First-principles data

Calculations on W2TiCN2 (Amm2) with PET-OMAD-S (machine-learned potential) (remark: without LO-TO splitting) yield a highest zone-center phonon of 666 cm-1.

With r²SCAN, we obtain for In4PAsSb2 (Pmm2) (+1% biaxial strain in the (001) plane, other dimensions held) (remark: without LO-TO splitting) a highest zone-center phonon of 276 cm-1.

With SevenNet-0 (machine-learned potential), we obtain for Rh2TaB4 (Immm) (under uniaxial strain of -0.75% in the [001] direction) (remark: doubtful: it relaxed to a cell whose proportions differ from the given one's by over 8%; without LO-TO splitting) a highest zone-center phonon of 644 cm-1.

Calculations on MgPt5As (P4/mmm) with GGA-PBEsol (remark: without LO-TO splitting) yield a highest zone-center phonon of 278 cm-1.

Calculations on Zn2AgBa (R3m) with GGA-PBEsol (remark: without LO-TO splitting) yield a highest zone-center phonon of 181 cm-1.

With DFT-LDA, we obtain for AlFe2Si (P4/mmm) (remark: without LO-TO splitting) a highest zone-center phonon of 396 cm-1.

With GGA-PBEsol, we obtain for LuLiSeTe (P3m1) (remark: without LO-TO splitting) a highest zone-center phonon of 355 cm-1.

Calculations on GaCuRhMg (F-43m) with optB88-vdW (remark: without LO-TO splitting) yield a highest zone-center phonon of 305 cm-1.

Calculations on TlLi2PO4 (I-42m) with GGA-PBEsol (remark: without LO-TO splitting) yield a highest zone-center phonon of 960 cm-1.

Calculations on AuBaAs (P-6m2) with DFT-LDA (remark: without LO-TO splitting) yield a highest zone-center phonon of 165 cm-1.

Calculations on Zn3Cu (I4/mmm) with GGA-PBEsol (remark: without LO-TO splitting) yield a highest zone-center phonon of 213 cm-1.

With GGA-PBEsol, we obtain for gadolinium nickelate (R-3c) (remark: without LO-TO splitting) a highest zone-center phonon of 608 cm-1.

With HSE, we obtain for gamma-cesium lead triiodide ((001) in-plane biaxial strain of +1%) (remark: without LO-TO splitting) a highest zone-center phonon of 114 cm-1.

Calculations on MgGaAl (Imma) with GGA-PBEsol (remark: without LO-TO splitting) yield a highest zone-center phonon of 383 cm-1.

Calculations on AlGa2CdBa (I-4m2) with HSE (remark: without LO-TO splitting) yield a highest zone-center phonon of 225 cm-1.

Calculations on rhombohedral potassium niobium oxide with DFT-LDA (remark: without LO-TO splitting) yield a highest zone-center phonon of 562 cm-1. In the lab, it shows a highest zone-centre phonon of 600 cm⁻¹ (A1(TO) frequency).

Calculations on ZrNbRu (I4mm) with GGA-PBEsol (remark: without LO-TO splitting) yield a highest zone-center phonon of 256 cm-1.

With GGA-PBEsol, we obtain for SnNbZr (I4/mmm) ((110) in-plane biaxial strain of +1%) (remark: without LO-TO splitting) a highest zone-center phonon of 238 cm-1.

Calculations on In2BiCsBr6 (R3) with GGA-PBEsol (remark: without LO-TO splitting) yield a highest zone-center phonon of 144 cm-1.

With rVV10, we obtain for CdAt2 (R-3m) (at 1 GPa) (remark: without LO-TO splitting) a highest zone-center phonon of 118 cm-1.

With GGA-PBEsol, we obtain for Al2GaInSb4 (Amm2) (remark: without LO-TO splitting) a highest zone-center phonon of 316 cm-1.

Calculations on Al2InPAs2 (P3m1) with PET-OMAD-S (machine-learned potential) (remark: without LO-TO splitting) yield a highest zone-center phonon of 412 cm-1.

With CHGNet 0.3.0 (machine-learned potential), we obtain for Sc2Ba2O5 (P4/mmm) (3 GPa) (remark: without LO-TO splitting) a highest zone-center phonon of 673 cm-1.

With HSE, we obtain for W2Pt (I4/mcm) (remark: without LO-TO splitting) a highest zone-center phonon of 286 cm-1.